Simulation summary

InAl3P4 (space group P-4m2) / DFT (LDA) / calculated direct band gap 1.467 eV
Cs2Sb2Al2O7 (space group P-3m1) / WC / calculated direct band gap 3.628 eV
HfPtSi (space group F-43m) / GW (G₀W₀@PBE) / calculated direct band gap 2.731 eV
beta-cristobalite SiO2 (space group I-42d) / DFT (LDA) / calculated direct band gap 5.794 eV; vs observed: SiO2 (P42/mnm): optical gap = 8.75 eV (single crystal, 290 K, optical absorption threshold)
zinc-blende BP (space group F-43m), at 20 GPa / PBE0 / calculated direct band gap 5.237 eV; vs observed: BP (F-43m): smallest direct gap = 4.25 eV (film, photo- and electroreflectance)
GaAlN2 (space group P4/mmm), -1.5% uniaxial strain along [110] / DFT-PBEsol / calculated direct band gap 2.262 eV
tetragonal PbTiO3 (space group P4mm), at p = 4 GPa / DFT-HSE06 / calculated direct band gap 3.057 eV
wurtzite ZnS, starting from the wurtzite structure / HSE06@PBE / calculated direct band gap 3.467 eV; vs observed: band gap = 3.91 eV (2H, 2 K, gap at Gamma)